DFT results

In experiments on Se (P21/c) at ambient pressure, the volume is 29.81 Å³/atom (299 K, diffraction). We ran rVV10 on Se (Cmme, #67) (pressurized to 6 GPa) and found that its volume is 22.4 Å³/atom.